Simulation summary

Within hybrid DFT (HSE06), the (010) surface of NiCu₅Al₆ (space group Cmmm) (18.5-Å-thick slab) (remark: doubtful: it includes the strain energy of another functional's geometry) is found to have a specific surface energy of 0.8 J m-2.

In experiments on GdRu2Si2 (I4/mmm), the ordered moment is 6.98 μB (tetragonal ThCr2Si2-type, for Gd, 5 K, neutron powder diffraction). GdRu₂Si₂ (space group I4/mmm) was studied in LDA+U, where its density of states within about 0.4 eV of the Fermi energy equals 0.510 states/eV per atom, its spin polarisation near the Fermi level equals -2.56 % and its largest local spin magnetic moment μ_spin equals 6.924 μB.

A neutral Seᵢ center in Li₄SSe (space group P4/mmm) (supercell of 48 atoms) was studied in hybrid DFT (HSE06), where its calculated width of the largest electronic gap close to EF equals 3.359 eV and its calculated occupied-unoccupied gap equals 3.359 eV.

Within hybrid DFT (HSE06), a neutral Co_Ni center in ScCo₂NiC (space group P4/mmm) (vs. pure elements, 30 atoms/cell) (remark: doubtful: it includes the strain energy of another functional's geometry) is found to have a formation energy E_f of 0.8 eV.

The (010) surface of Li₃SbNi₂O₆ (space group C2/m) (8.9-Å-thick slab) was studied in LDA+U, where its E_vac − E_CBM equals 3.4 eV.

Within DFT (r2SCAN), a (010)-oriented film of Au₄AgSn (~13 Å thick, indexed on the ordered crystal's axes, outermost Au replaced by In) is found to have a work function Φ of 3.8 eV.

Within BEEF-vdW, a (11-20) film of PdAuCuSn2 (about 9 Å thick (on the ordered crystal's own axes), with In for the outermost Sn) is found to have a work function Φ of 4.6 eV.

Within DFT (PBEsol), the (100) surface of CaCuBi (space group P4/nmm) (11.3-Å-thick slab) is found to have a work function Φ of 3.3 eV.

Within MVS, MgAgBi (space group F4̄3m) is found to have a density of states within about 0.2 eV of the Fermi energy of 0.172 states/eV per atom and a mean magnitude of the group velocity on the Fermi surface of 7.756 10⁵ m/s.

ZrMn₆GaGe₅ (space group P6̄m2) was studied in PBEsol+DMFT, where its largest long-lived d-shell local moment in the paramagnetic state equals 1.906 μB and its highest instantaneous on-site magnetic moment of the d electrons equals 2.617 μB.

A neutral Fᵢ center in FrTl₂F₇ (space group Cmmm) (supercell of 30 atoms) was studied in hybrid DFT (HSE06), where its calculated occupied-unoccupied gap equals 2.271 eV, its total magnetic moment per cell equals 1 μB and its largest local spin magnetic moment μ_spin equals 0.734 μB.

Within hybrid DFT (HSE06), the (010) surface of La2ZnPtO6 (space group P21/c) (11.4 Å film) is found to have a calculated energy band gap of 1.9 eV.

A neutral v_Hf center (next to 3 C and 3 N) in HfZrCN (space group P3m1) (supercell of 32 atoms) was studied in DFT (r2SCAN), where its density of states within about 0.4 eV of the Fermi energy equals 0.291 states/eV per atom.

CaY₂Zn₂ (space group P4/mbm) was studied in DFT (PBEsol), where its elastic stiffness constant C33 equals 59.69 GPa, its elastic stiffness constant C44 equals 19.99 GPa, its Voigt-Reuss-Hill Poisson ratio ν_VRH equals 0.332, its polycrystalline longitudinal sound velocity equals 3.932 km s⁻¹, its transverse acoustic velocity vT in polycrystalline form equals 1.972 km s⁻¹ and its Debye characteristic temperature from elastic data equals 225.3 K.

Pb substituting for Sb in a sheet of Sb2Te3 (25% Pb) was studied in DFT-LDA, where its calculated width of the largest electronic gap close to EF equals 0.712 eV and its calculated occupied-unoccupied gap equals 0.000 eV.

CsNaTlSb (space group R3m) was studied in HSEsol, where its calculated energy band gap equals 0.7 eV.

A neutral Zn-on-Si antisite (5-fold site) in CaZn4Si3 (space group P4/mmm) (32-atom cell, from the pure elements) was studied in DFT (PBEsol), where its formation energy E_f equals 0.0 eV.

A neutral Ti-on-Pt antisite in TiPt2S2Se4 (space group P-3m1) (36-atom cell, from the pure elements) was studied in TPSS (remark: doubtful: it includes the strain energy of another functional's geometry), where its formation energy E_f equals -1.9 eV.

Within MACE-MPA-0+D3(BJ) (machine-learned potential), Cl substituting for S (site 4 of 5) in W3MoS5Te3 (space group Pm) (1 in 10) is found to have a ΔE_sub of 0.5 eV.

Within SevenNet-l3i5 (machine-learned potential), the (100) surface of ThCuPO (space group P4/nmm) (11.6-Å-thick slab) is found to have a specific surface energy of 1.2 J m-2.

An I_Se center (next to 4 Ca) in BaCa₂MgSe₄ (space group Cmcm) (1 out of 16) was studied in DFT (r2SCAN), where its calculated width of the largest electronic gap close to EF equals 2.448 eV and its calculated occupied-unoccupied gap equals 0.000 eV.

Within PET-MAD-S 1.6 (machine-learned potential), the (100) surface of Pd2CuAl (space group I4/mmm) (8.0 Å film) is found to have a specific surface energy of 1.7 J m-2.

Within DFT (PBEsol), Ba5Sr3Ca2Zn2 (space group Imm2) is found to have a density of states within about 0.4 eV of the Fermi energy of 1.292 states/eV per atom, a G_VRH of 9.20 GPa, an aggregate Young's modulus Y (VRH) of 22.72 GPa, a highest Γ-point phonon frequency of the simulation cell of 126.6 cm^-1, an excess enthalpy over a mechanical mixture of P4/mmm Ba₄CaZn and P4/mmm Sr₄CaZn of -2.447 meV per atom and a Voigt-Reuss-Hill Poisson ratio ν_VRH of 0.235.

Within DFT (PBEsol), SrS2 (space group C2/c) is found to have a volume per atom of 25 Å³ per atom.

A P_S center (site 5 of 5) in Cd₃Zn₂S₅ (space group R3m) (5% P doping) was studied in DFT (r2SCAN) (remark: doubtful: the moment doesn't fit the electron count, so bands are partly filled on this k-mesh), where its total magnetic moment per cell equals 0.557 μB and its largest local spin magnetic moment μ_spin equals 0.098 μB.

A Pb_In center (site 2 of 2) in KScIn₂Br₆ (space group R3) (1 out of 6) was studied in LAK, where its total magnetic moment per cell equals 1 μB and its largest local spin magnetic moment μ_spin equals 0.618 μB.

Within PET-OMat-S (machine-learned potential), a neutral v_La center in BaLa₂O₄ (space group Cmcm) (vs. pure elements, 28 atoms/cell) is found to have a formation energy E_f of 11.1 eV.

Within MACE-MPA-0 (machine-learned potential), Fe₂PtNi₂ (space group P4mm) is found to have an elastic stiffness constant C44 of 103.8 GPa and a Voigt-Reuss-Hill Poisson ratio ν_VRH of 0.327.

Within hybrid DFT (HSE06), Cd substituting for Sn in TiCoSn (space group Pnma) (1 in 8) (remark: doubtful: the average over energy may be far from the value at the Fermi level itself, and can even change the other way) is found to have a density of states within about 0.4 eV of the Fermi energy of 0.381 states/eV per atom.

Within TASK, the (100) surface of Fe₁₃Si₂ (space group C2/m) (11.3-Å-thick slab) is found to have a net magnetization of 2.3 μB per atom.

Within DFT (PBEsol), TiTa₅Ge₃ (space group R3) is found to have a calculated energy band gap of 0.0 eV.

Within MACE-MPA-0 (machine-learned potential), a neutral v_Ga center (13-fold site) in BaRhPd₂Ga₄ (space group R3̄m) (vs. pure elements, 32 atoms/cell) is found to have a formation energy E_f of 1.5 eV.